Computed values

| Crystal | Symmetry | System | lab value | Theory | Remark | Result |
|---|---|---|---|---|---|---|
| rhombohedral Hf₄C₃N | R3̄m, rhombohedral | - | - | r2SCAN | doubtful: it includes the strain energy of another functional's geometry | enthalpy of formation -1.44 eV/atom |
| SnGeSe2 | P21/m | - | - | PBE+SOC | - | hole eff. mass (directional harmonic avg.) 0.246 mₑ |
| triclinic Ca₄HfN₄ | P1̄, triclinic | (100) plane strained biaxially by -1% | - | r2SCAN | - | hole eff. mass (directional harmonic avg.) 1.992 mₑ; ΔE vs. the undeformed cell 1.925 meV per atom; average in-plane stress (σxx + σyy)/2 (tensile > 0) -1.678 GPa |
| monoclinic Mg₂GeSiN₄ | Pc, monoclinic | -1.6% strain applied along the [100] axis | - | PBEsol | - | unit-cell parameter a 5.003 angstrom; b lattice parameter 6.587 angstrom; lattice parameter c 5.390 angstrom; mass per unit volume 3.839 g/cm³; mean NN distance 1.854 angstrom; minimum first-shell distance around N 1.744 angstrom |
| orthorhombic SnSi₃O₈ | Immm, orthorhombic | (001) in-plane biaxial strain of -3%, no out-of-plane cell relaxation | - | MS2 | - | calculated band-gap energy 4.66 eV |
| orthorhombic Ti₂WCN₂ | Imm2, orthorhombic | - | - | PET-OMAD-S (machine-learned potential) | - | enthalpy of formation -1.17 eV/atom |
| rhombohedral InScO₃ | R3̄, rhombohedral | keeping the InGaO₃ lattice | - | HSEsol | - | calculated band-gap energy 5.38 eV |
| monoclinic In₈P₃As₅ | Pm, monoclinic | ordered, space group Pm, 54% unlike pairs | - | r2SCAN | - | calculated smallest direct gap 0.391 eV |
| GeSi3O8 | C2/m | - | - | r2SCAN | - | unit-cell parameter a 8.467 angstrom; b lattice parameter 5.454 angstrom; lattice parameter c 4.245 angstrom; mass per unit volume 4.827 g/cm³; mean NN distance 1.774 angstrom; lattice parameter β (conventional cell) 90.45 degrees |
| hexagonal Fe₇Mn | P6̄m2, hexagonal | - | - | MACE-MPA-0 (machine-learned potential) | without LO-TO splitting | highest optical phonon frequency at Γ 229 1/cm |
| orthorhombic AuSn₂Sb₂ | C222, orthorhombic | -2.25% strain applied along the [100] axis | - | PBEsol | - | volume per atom 25.3 Å³/atom |
| ZnTe | F-43m | +1.6% biaxial strain in the (001) plane | unstrained ZnTe (F-43m): volume 28.22 Å³/atom (diffraction) | bond-order (force field) | - | volume per atom 27.7 Å³/atom |
| orthorhombic SiC | Pmma, orthorhombic | - | SiC (R3m): volume 10.35 Å³/atom (diffraction) | PBE | - | volume per atom 10.8 Å³/atom |
| cubic RbAu | Pm3̄m, cubic | (001) plane strained biaxially by -1.5% | - | MACE-MPA-0 (machine-learned potential) | - | ΔE vs. the undeformed cell 1.190 meV per atom; average in-plane stress (σxx + σyy)/2 (tensile > 0) -0.355 GPa |
| Ni6In2BiSb | Pmm2 | +1% biaxial strain in the (100) plane | - | LDA | - | D(E) averaged from about 0.2 eV below to about 0.2 eV above EF 0.605 states/eV per atom |
| triclinic Sn₂SiGeO₈ | P1, triclinic | - | - | PBEsol | - | volume per atom 18.1 Å³/atom |